Computed values

GGA-PBE run on NiFeB2 (010) (Amm2, no. 38), 4.4 Å film finished: density of states within about 0.2 eV of the Fermi energy = 0.762 states/eV per atom, spin polarisation in the vicinity of the Fermi level = -23.11 %, maximum atom-resolved spin moment = 2.129 Bohr magnetons
DFT-LDA run on GaScF6 (R-3, no. 148) (remark: doubtful) finished: energy relative to the composition-weighted average of GaF3 and ScF3 in their R-3c forms = -5.169 meV/atom
GGA-PBE run on HfPtSi (Pnma), (001) surface, 3.8 Å film finished: γ_surf = 2.14 J m⁻²
r²SCAN run on AlB2-type TaB2 (P6/mmm), Nb substituting for Ta, 25% Nb finished: density of states within about 0.4 eV of the Fermi energy = 0.310 states/eV per atom
GGA-PBEsol run on B2 NiAl (Pm-3m), (110) surface, 12.2 Å film finished: WF = 4.85 eV; vs experiment: work function = 4.81 eV (CsCl structure (B2), (110) face, photoemission low-energy cutoff)
HSE06@PBE run on BiSb3Se2Te4 (Cm), sheet, 2 layers finished: calculated E_g (direct) = 0.697 eV
HSEsol run on B20 cobalt monosilicide (P2_13, no. 198) finished: calculated electronic gap between occupied and empty levels = 0.000 eV
DFT-LDA run on potassium stannate (Pnma, no. 62) finished: formation enthalpy = -1.92 eV/atom
r²SCAN run on NiPd (C2/m, no. 12) finished: net spin moment = 0.57 Bohr magnetons per atom
GGA-PBE run on CoMoB (P-62m, no. 189) (remark: doubtful: it includes the strain energy of another functional's geometry) finished: formation enthalpy = -0.36 eV/atom
SevenNet-l3i5 (machine-learned potential) run on ordered Sr0.5Ca2.5NbO4 (I4/mmm, no. 139) finished: Γ-point frequency of the computational cell's topmost phonon branch = 483.8 1/cm, energy relative to the composition-weighted average of Ca3NbO4 and Sr3NbO4 in their Pm-3m forms = 9.793 meV/atom
GGA-PBE run on MnCdS2 (R3m, no. 160), neutral Cd vacancy defect (v_Cd), 28-atom cell finished: total spin magnetic moment of the cell = 33 Bohr magnetons, maximum atom-resolved spin moment = 4.642 Bohr magnetons